DFT results

compound & space group & case & functional & remark & result & experiment \\
\hline
trigonal Y2CF2 & P-3m1 & - & HSE06 & - & calculated band gap 1.96 eV & - \\
rhombohedral ordered In0.5Al0.5N & R3m & biaxially strained by +3% in the (10-10) plane & PBEsol & - & volume 13.3 Å³/atom & - \\
orthorhombic LaIr2B2N & Fmmm & - & PBEsol & - & volume 12.6 Å³/atom & - \\
monoclinic ordered NbAs0.5P0.5 & Pc & +5.4% [100]/[010] shear strain & HSE06 & - & energy relative to the unstrained cell 13.54 meV/atom; shear stress 4.322 GPa & - \\
rhombohedral YIn & R-3m & - & PET-OMAD-S (machine-learned potential) & - & volume 25.4 Å³/atom & YIn (Pm-3m): volume = 27.65 Å³/atom (diffraction) \\
cubic LiScNiSi & F-43m & - & PBEsol & - & energy of formation -0.68 eV/atom & - \\
trigonal MoCu2Au2 & P-3m1 & same cell size and shape as MoPd2Au2 & HSE06 & - & lowest optical phonon at the zone centre (negative if imaginary) 24.22 cm⁻¹ & - \\
monoclinic Mg4Zn2S4TeSe & Cm & - & LDA & - & volume 23.2 Å³/atom & - \\
orthorhombic NbCo3 & Fmmm & - & PBEsol & - & volume 11.7 Å³/atom & - \\
cubic ScRuNiIn & F-43m & - & optPBE-vdW & - & volume 16.3 Å³/atom & - \\
BiSb3P4O4 & P1 & - & MACE-MPA-0+D3(BJ) (machine-learned potential) & - & shear modulus (Hill average) 12.81 GPa; Young's modulus (Hill average) 34.16 GPa; Poisson's ratio (Hill average) 0.334; longitudinal speed of sound in a polycrystal 3.136 km/s; transverse speed of sound in a polycrystal 1.567 km/s; elastic Debye temperature 192.1 K & - \\
Ba2RhNbO6 & Fm-3m & - & AM05 & - & calculated smallest direct gap 0.855 eV & - \\
monoclinic Ag3Tl3Te5Se & Cm & - & r2SCAN & - & energy of formation -0.13 eV/atom & - \\
tetragonal MgCdPb2As4 & I-4 & - & TASK & doubtful: so small a gap may close between the k-points & calculated band gap 0.07 eV & - \\
hexagonal V4GeSiN2 & P-6m2 & - & PET-OMAD-S (machine-learned potential) & - & lowest optical phonon at the zone centre (negative if imaginary) 104.6 cm⁻¹ & - \\
ZnInGaSe4 & I-4 & - & PBEsol & - & longitudinal speed of sound in a polycrystal 3.591 km/s; transverse speed of sound in a polycrystal 2.045 km/s; elastic Debye temperature 231.7 K & - \\